First-principles data

At the TM level, CaMg₃Se₄ (calcium magnesium selenide) (Cm, #8) (at p = 1 GPa) shows a calculated bandgap of 2.07 eV.
According to r²SCAN, TaMoRu3Rh3 (P-6m2) has a formation enthalpy of -0.30 eV/atom.
At the SCAN level, Sn5HgSe6 (C2/m) shows a calculated bandgap of 0.00 eV.
At the GGA-PBEsol level, strontium peroxide (SrO₂) (Immm, #71) (-1% uniaxial deformation along [100]) shows a strain energy per atom of 0.415 meV/atom and an applied uniaxial stress (σ > 0 for tension) of -0.814 GPa.
At the optB86b-vdW level, the Zr-Ag-Ga compound ZrAgGa₂ (P4/mmm, #123) shows a V/N of 17.4 A^3/atom.
At the GGA-PBEsol level, the Sc-Au-Ag compound Sc₂AuAg (P4/mmm, #123) shows a formation enthalpy of -0.57 eV/atom.
When unstrained Al2O3 (θ, C2/m) is measured, the band gap is 7.4 eV. According to LDA, alumina (Al₂O₃) (C2/m, #12) (lattice fixed to that of Ga₂O₃) has a calculated bandgap of 3.70 eV.
According to GGA-PBEsol, ScGeNO2 (Imma) (remark: doubtful) has a one-third of the trace of the high-frequency dielectric tensor of 6.920 and a directionally averaged long-wavelength refractive index of 2.631.
In experiments on KAsF6 (R-3), the volume is 14.17 Å³/atom (291 K, diffraction). At the LDA level, potassium hexafluoroarsenate (KAsF₆) (R3̄, #148) shows a V/N of 12.3 A^3/atom.
According to GGA-PBEsol, the Pd-Cu compound PdCu₂ (P3̄m1, #164) has a lowest optical-branch frequency at the BZ center (negative for an imaginary mode) of 94.10 cm^-1.
According to GW (G₀W₀@r2SCAN), Al₅As₂InN₄ (R3, #146) has a calculated smallest direct gap of 2.691 eV.
According to LDA, the Ba-Cu-Al compound BaCuAl₂ (R3̄m, #166) (lattice fixed to that of BaPtAl₂) has a density of states within about 0.2 eV of the Fermi energy of 0.800 states/eV per atom and a Fermi velocity averaged over the Fermi surface of 4.024 10⁵ m/s.